With r²SCAN, we obtain for K6SbPTe8 (No. 38) a formation energy of -0.79 eV atom⁻¹.
With PBE, we obtain for TiPtS4 (No. 10) (remark: doubtful: it includes the strain energy of another functional's geometry) a formation energy of -0.82 eV atom⁻¹.
Calculations on Tm3La2Co3Ga2 (No. 199) with PBE yield a formation energy of -0.33 eV atom⁻¹.
With PET-OMat-S (machine-learned potential), we obtain for Au4NiIn2Sn (No. 25) a formation energy of -0.04 eV atom⁻¹.
With PET-OMat-S (machine-learned potential), we obtain for Si3N2P2 (No. 11) a formation energy of -0.38 eV atom⁻¹.
With LDA, we obtain for Mg7ZnSe6Te2 (No. 38) a formation energy of -1.05 eV atom⁻¹.
Calculations on ordered ZrS0.5Te1.5 (No. 164) with PET-OMAD-S (machine-learned potential) (remark: doubtful: it includes the strain energy of another functional's geometry) yield a formation energy of -0.94 eV atom⁻¹.
With LDA, we obtain for NbMo2VS8 (P-6m2) (remark: doubtful: it includes the strain energy of another functional's geometry) a formation energy of -1.30 eV atom⁻¹.
Experiment gives CdS (ZnS type) a formation enthalpy of -162 kJ/mol. With PBEsol, we obtain for CdS (No. 186) a formation energy of -0.64 eV atom⁻¹.
Calculations on BAlAsBi (R3m) with PBEsol yield a formation energy of 0.20 eV atom⁻¹.
Calculations on HfTi3O8 (C2/m) with PBE yield a formation energy of -3.15 eV atom⁻¹.
Experiment gives ZnTe (F-43m) a formation enthalpy of -119.2 kJ/mol (experimental value from handbooks). With RPBE, we obtain for wurtzite ZnTe (No. 186) (started as wurtzite) (remark: doubtful: it includes the strain energy of another functional's geometry) a formation energy of -0.46 eV atom⁻¹.